formula  space group  case  experiment  theory  remark  result
calcium magnesium oxide  R$\bar{3}$m  -  -  r²SCAN  -  ΔE$_{f}$ -3.00 eV atom⁻¹
ScCr(BO$_{3}$)$_{2}$  R$\bar{3}$  -  -  r²SCAN+U  the magnetic order is undecided  net spin moment 0.30 μ_B/atom
RuAsP  Pmn21  (100) surface  -  r²SCAN  -  γ$_{surf}$ 1.68 J m-2
InGaAsP  R3m  -  -  r²SCAN+rVV10  -  volume per atom 24.0 Å3/atom
zinc antimonate  P4$_{2}$/mnm  -  band gap 3.35 eV (powder, UV-vis diffuse reflectance)  derived from HSE06 and from r²SCAN's bands fitted to HSE06's (with spin-orbit coupling)  -  calculated SOC-corrected band gap 2.85 eV
VTcN$_{4}$H$_{4}$  Pbcm  (001) slab  -  r²SCAN+rVV10  -  E$_{vac}$ − E$_{VBM}$ 2.83 eV
Pb$_{7}$Bi$_{4}$Te$_{11}$Se$_{2}$  P$\bar{3}$m1  -  -  r²SCAN+rVV10  -  crystal density 7.92 g/cc; energy above the convex hull of competing phases 8 meV per atom; cohesive energy of the solid 3.12 eV atom⁻¹
RhIrSe$_{3}$  P2$_{1}$/c  -  -  r²SCAN+rVV10  -  ΔE$_{f}$ -0.43 eV atom⁻¹
In2HfO5  Pnma  -  -  HSE  -  net spin moment 0.00 μ_B/atom
Ag$_{2}$CdSnSe$_{3}$S  Cm  -  -  r²SCAN+rVV10  -  G-modulus 12 GPa; elastic modulus 33 GPa
Gd$_{2}$ZrO$_{5}$  Cmcm  -  -  r²SCAN  -  bulk modulus B$_{0}$ 145 GPa
Be$_{2}$GeSiN$_{4}$  I$\bar{4}$  -  -  r²SCAN  -  ΔE$_{f}$ -1.07 eV atom⁻¹
LuCo$_{2}$Si$_{2}$  I4/mmm  -  -  GGA-PBEsol  -  square-wire resistivity ρ (w = 8 nm, T = 300 K, SOC included) 19.6 micro-ohm cm
Li$_{2}$BeCl$_{4}$  Pnma  -  -  r²SCAN  -  net spin moment 0.00 μ_B/atom
YNbO4  P2/c  -  YNbO4 (C2/c): optical gap 4.3 eV (luminescence excitation spectrum), optical gap 4.4 eV (luminescence excitation spectrum)  HSE  -  calculated minimum vertical gap between the valence and conduction bands 5.34 eV; calculated SOC-corrected band gap 4.97 eV
pyrochlore Y$_{2}$Pt$_{2}$O$_{7}$  -  -  -  HSE  -  calculated minimum vertical gap between the valence and conduction bands 3.61 eV
zincblende technetium mononitride  -  -  -  HSE06+D3  -  calculated minimum vertical gap between the valence and conduction bands 0.73 eV; crystal density 8.18 g/cc; energy above the convex hull of competing phases 331 meV per atom
CuBe  P6$_{3}$/mmc  -  -  r²SCAN  -  bulk modulus B$_{0}$ 148 GPa
CoNi2  Cmcm  -  -  GGA-PBEsol  -  average phonon-limited current spin polarization 92 %; phonon-limited current spin polarization P, maximized over direction 96 %; magnitude of the mean spin polarization P of the phonon-limited conductivity 92 %; ρ$_{ph}$(300 K) along the most conductive axis 2.15 micro-ohm cm
ScAl$_{5}$N$_{5}$  P3m1  -  -  r²SCAN, for the best-conducting or the mean polarisation  above a zero of ε1 at 1.22 eV that is too damped to count  first plasmon energy E$_{p}$ (best-conducting or mean polarisation) 20.81 eV
Dy$_{2}$NiCu$_{3}$Si$_{4}$  P$\bar{4}$m2  -  -  r²SCAN  -  phonon-limited resistivity at 300 K along the most conductive direction (r2SCAN) 9.63 micro-ohm cm; ratio of the largest to the smallest principal resistivity calculated with r2SCAN 1.29; phonon contribution to the resistivity at 77 K (Ziman formula, r2SCAN meta-GGA) 1.53 micro-ohm cm; temperature coefficient of resistivity (TCR) due to electron-phonon scattering at 300 K, calculated with r2SCAN 0.383 % per K; Drude relaxation time at 300 K (r2SCAN) 17.4 fs; unscreened plasma frequency ω$_{p}$ from the r²SCAN functional 4.99 eV
In6Ga  Pbcm  -  -  r²SCAN  -  mean absorption cross section per unit volume of a small sphere in water at wavelengths from 400 to 700 nm 3.9 μm² per μm³
nickel dioxide  Pbcn  -  -  r²SCAN+U+rVV10  -  volume per atom 8.8 Å3/atom
Hg$_{3}$As$_{4}$O$_{8}$  P2$_{1}$/c  -  -  Meep, on r²SCAN+rVV10 with the gap of HSE06  -  WGP extinction ratio at 193 nm 38.8 dB; wire grid polarizer transmission (193 nm) 29 %
CsGaBr4  Pnma  -  -  r²SCAN  -  crystal density 3.71 g/cc; energy above the convex hull of competing phases -124 meV per atom; cohesive energy of the solid 2.90 eV atom⁻¹
GeSe  R-3m  -  GeSe (Pnma): formation enthalpy -50.3 kJ/mol (298.15 K)  r²SCAN+rVV10  -  ΔE$_{f}$ -0.24 eV atom⁻¹
FeNiBe$_{2}$  P4/mmm  -  -  r²SCAN  -  net spin moment 0.53 μ_B/atom
La2ZrTiO4N2  P21  -  -  r²SCAN with the gap of HSE06, with independent particles  -  k (film, λ = 532 nm) 0.00; film refractive index at 532 nm 2.65
Gd5Sc3O12  I212121  -  -  r²SCAN  -  crystal density 6.49 g/cc; energy above the convex hull of competing phases 54 meV per atom; cohesive energy of the solid 7.04 eV atom⁻¹
InGa$_{2}$N$_{3}$  Imm2  temperature: 300  -  Boltzmann equation in r²SCAN+rVV10  -  average lattice thermal conductivity at 300 K (r2SCAN+rVV10) 84.6 W m-1 K-1; lowest principal lattice thermal conductivity at 300 K from the phonon Boltzmann equation with r2SCAN force constants 75.21 W m-1 K-1; max-to-min anisotropy ratio of the phonon thermal conductivity at 300 K from r²SCAN BTE calculations 1.33; mean relative phonon linewidth at 300 K (BTE, r2SCAN) 0.23 %; r2SCAN BTE coherent share of κ$_{lat}$ at 300 K 0.09 %
Mn$_{2}$HTe  P2$_{1}$  -  -  r²SCAN  -  volume per atom 18.9 Å3/atom
Mg$_{3}$Ga$_{2}$P$_{4}$  Pbam  -  -  r²SCAN  -  ΔE$_{f}$ -0.50 eV atom⁻¹